revPBE+D3 run on Al20LaTi2 in #227 finished: a-axis length = 14.453 Å; vs lab value: a = 14.771 Å (298 K, diffraction)
revTPSS run on Cu3PS4 in Pmn21 finished: a-axis length = 7.209 Å, unit cell dimension b = 6.292 Å, unit-cell edge length c = 6.045 Å; vs lab value: a = 7.289, b = 6.334, c = 6.083 Å (single crystal, 296 K, single-crystal XRD, on the paper's own axes)
vdW-DF-cx run on BiCl6Cs2Na in #225 finished: a-axis length = 10.859 Å; vs lab value: a = 10.839 Å (cubic double perovskite, single crystal, 300 K, X-ray diffraction)
PBE run on L12 LuPt3 finished: a-axis length = 4.087 Å; vs lab value: a = 4.027 Å (diffraction)